First-principles data

According to PBEsol, Pt2GeSi (space group Pmc21) has a density of 13.07 g/cc, an average nearest-neighbor distance ⟨d_NN⟩ of 2.440 angstrom, a length of lattice vector a of 3.662 angstrom, a unit-cell edge length b of 6.015 angstrom, a unit cell dimension c of 5.663 angstrom and a Pt-site bond length averaged over the 10 nearest neighbours of 2.704 angstrom.
At the PBE+D3(BJ) level, monoclinic SnSiS2Te2 (space group Pm) shows a density of 5.332 g/cc, an average nearest-neighbor distance ⟨d_NN⟩ of 2.516 angstrom, a length of lattice vector a of 6.242 angstrom, a unit-cell edge length b of 3.549 angstrom, a unit cell dimension c of 6.558 angstrom and a β (conventional cell) of 92.32 deg.
According to PBEsol, cubic diamond (carbon) has a density of 3.563 g/cc, an average nearest-neighbor distance ⟨d_NN⟩ of 1.538 angstrom, a length of lattice vector a of 3.551 angstrom and a C-site bond length averaged over the 4 nearest neighbours of 1.538 angstrom. Measurements on it find a density of 3.5 g/cm³ (diamond, 300 K) and a = 3.56 Å (diamond, 298 K).
According to PBE+D3(BJ), orthorhombic ordered ReSe1.5Te0.5 (space group Pmn21) has a density of 10.16 g/cc, an average nearest-neighbor distance ⟨d_NN⟩ of 2.554 angstrom, a length of lattice vector a of 3.257 angstrom, a unit-cell edge length b of 13.13 angstrom, a unit cell dimension c of 5.633 angstrom and a Re-site bond length averaged over the 6 nearest neighbours of 2.579 angstrom.
According to r²SCAN, trigonal Cd3S2Se (space group P3m1) has a density of 5.017 g/cc, an average nearest-neighbor distance ⟨d_NN⟩ of 2.561 angstrom, a length of lattice vector a of 4.214 angstrom, a unit cell dimension c of 10.34 angstrom and a Cd-site bond length averaged over the 4 nearest neighbours of 2.583 angstrom.
At the PBE level, trigonal CdPbSeTe (space group P3m1) shows a density of 5.810 g/cc, an average nearest-neighbor distance ⟨d_NN⟩ of 2.853 angstrom, a length of lattice vector a of 4.451 angstrom, a unit cell dimension c of 8.765 angstrom and a Pb-site bond length averaged over the 4 nearest neighbours of 3.131 angstrom.
According to PBEsol, K2Pd3Se4 (space group Fddd) has a density of 5.329 g/cc, an average nearest-neighbor distance ⟨d_NN⟩ of 2.668 angstrom, a length of lattice vector a of 6.301 angstrom, a unit-cell edge length b of 10.93 angstrom, a unit cell dimension c of 25.83 angstrom and a K-site bond length averaged over the 17 nearest neighbours of 3.696 angstrom. In experiments on K2Pd3Se4 (Fddd), a = 10.954 Å (Guinier X-ray powder diffraction, on the paper's own axes).
At the PBEsol level, trigonal indium scandium manganese oxide (InScMn2O6) (space group P-3m1) shows a density of 5.427 g/cc, an average nearest-neighbor distance ⟨d_NN⟩ of 1.957 angstrom, a length of lattice vector a of 3.350 angstrom, a unit cell dimension c of 11.51 angstrom and an In-site bond length averaged over the 6 nearest neighbours of 2.193 angstrom.
At the PBEsol level, trigonal zirconium chromium nitride (ZrCrN2) (space group P-3m1) (remark: not the ground state) shows a density of 6.846 g/cc, an average nearest-neighbor distance ⟨d_NN⟩ of 2.142 angstrom, a length of lattice vector a of 3.006 angstrom, a unit cell dimension c of 5.306 angstrom and a Cr-site bond length averaged over the 6 nearest neighbours of 2.095 angstrom.
According to PBE, Sc3InN4 (space group R-3m) has a density of 5.348 g/cc, an average nearest-neighbor distance ⟨d_NN⟩ of 2.267 angstrom, a length of lattice vector a of 3.236 angstrom, a unit cell dimension c of 31.41 angstrom and an In-site bond length averaged over the 6 nearest neighbours of 2.330 angstrom.
According to PBE, trigonal ordered Ta0.5Nb0.5C (space group P3m1) has a density of 10.99 g/cc, an average nearest-neighbor distance ⟨d_NN⟩ of 2.233 angstrom, a length of lattice vector a of 3.169 angstrom, a unit cell dimension c of 15.52 angstrom and a C-site bond length averaged over the 6 nearest neighbours of 2.241 angstrom.
According to PBE+D3(BJ), hexagonal Au-Ag compound AuAg3 (space group P63/mmc) has a density of 12.73 g/cc, an average nearest-neighbor distance ⟨d_NN⟩ of 2.879 angstrom, a length of lattice vector a of 5.764 angstrom, a unit cell dimension c of 4.722 angstrom and an Ag-site bond length averaged over the 12 nearest neighbours of 2.885 angstrom.
According to r²SCAN, tetragonal NbSiO4 (space group I41md) has a density of 5.259 g/cc, an average nearest-neighbor distance ⟨d_NN⟩ of 1.798 angstrom, a length of lattice vector a of 6.234 angstrom, a unit cell dimension c of 6.013 angstrom and a Nb-site bond length averaged over the 6 nearest neighbours of 2.037 angstrom.
According to PBE+D3(BJ), Ga4TeSe2S (space group P3m1) (remark: doubtful) has a density of 4.942 g/cc.
At the PBE level, rhombohedral magnesium silver antimonide (MgAg4Sb2) (space group R-3m) shows a density of 7.803 g/cc, an average nearest-neighbor distance ⟨d_NN⟩ of 2.927 angstrom, a length of lattice vector a of 4.785 angstrom, a unit cell dimension c of 22.52 angstrom and a Mg-site bond length averaged over the 14 nearest neighbours of 3.321 angstrom.
At the PBEsol level, V3InO6 (space group R3) shows a density of 5.746 g/cc, an average nearest-neighbor distance ⟨d_NN⟩ of 1.985 angstrom, a length of lattice vector a of 5.128 angstrom, a unit cell dimension c of 13.85 angstrom and a V-site bond length averaged over the 6 nearest neighbours of 2.010 angstrom.
At the PBEsol level, body-centered cubic gold (remark: doubtful) shows a density of 19.17 g/cc, an average nearest-neighbor distance ⟨d_NN⟩ of 2.809 angstrom and an Au-site bond length averaged over the 8 nearest neighbours of 2.809 angstrom. In the lab, Au (Fm-3m) shows a density of 19.32 g/cm³ (cast).
According to PBEsol, Re3Fe3Pd2 (space group Amm2) has a density of 14.87 g/cc, an average nearest-neighbor distance ⟨d_NN⟩ of 2.526 angstrom, a length of lattice vector a of 4.226 angstrom, a unit-cell edge length b of 5.388 angstrom, a unit cell dimension c of 9.208 angstrom and a Pd-site bond length averaged over the 12 nearest neighbours of 2.674 angstrom.
According to r²SCAN, orthorhombic CuScSSe (space group Pmm2) has a density of 4.049 g/cc, an average nearest-neighbor distance ⟨d_NN⟩ of 2.382 angstrom, a length of lattice vector a of 4.033 angstrom, a unit-cell edge length b of 4.087 angstrom, a unit cell dimension c of 5.462 angstrom and a Sc-site bond length averaged over the 4 nearest neighbours of 2.515 angstrom.
At the r²SCAN level, tetragonal ordered Hg0.2Mg0.8Te (space group I-4) shows a density of 4.563 g/cc, an average nearest-neighbor distance ⟨d_NN⟩ of 2.799 angstrom, a length of lattice vector a of 10.25 angstrom, a unit cell dimension c of 6.484 angstrom and a Mg-site bond length averaged over the 4 nearest neighbours of 2.795 angstrom.
At the r²SCAN level, rhombohedral yttrium scandium aluminum nitride (YSc2AlN4) (space group R-3m) shows a density of 4.753 g/cc, an average nearest-neighbor distance ⟨d_NN⟩ of 2.230 angstrom, a length of lattice vector a of 3.190 angstrom, a unit cell dimension c of 31.13 angstrom and an Al-site bond length averaged over the 6 nearest neighbours of 2.155 angstrom.
According to PBEsol, hexagonal BAl2N3 (space group P63mc) has a density of 3.288 g/cc, an average nearest-neighbor distance ⟨d_NN⟩ of 1.719 angstrom, a length of lattice vector a of 2.947 angstrom, a unit cell dimension c of 14.34 angstrom and a B-site bond length averaged over the 4 nearest neighbours of 1.713 angstrom.
At the PBEsol level, NiAs-type NiTe (space group P63/mmc) shows a density of 8.744 g/cc, an average nearest-neighbor distance ⟨d_NN⟩ of 2.611 angstrom, a length of lattice vector a of 3.973 angstrom, a unit cell dimension c of 5.176 angstrom and a Ni-site bond length averaged over the 8 nearest neighbours of 2.622 angstrom. In the lab, it shows a density of 8.08 g/cm³ (NiAs type, powder, pycnometry) and a = 3.957, c = 5.354 Å (NiAs type).
At the PBE+D3(BJ) level, tetragonal magnesium tin oxide (MgSnO2) (space group P4mm) shows a density of 4.251 g/cc, an average nearest-neighbor distance ⟨d_NN⟩ of 2.055 angstrom, a length of lattice vector a of 3.865 angstrom, a unit cell dimension c of 4.577 angstrom and a Mg-site bond length averaged over the 4 nearest neighbours of 2.001 angstrom.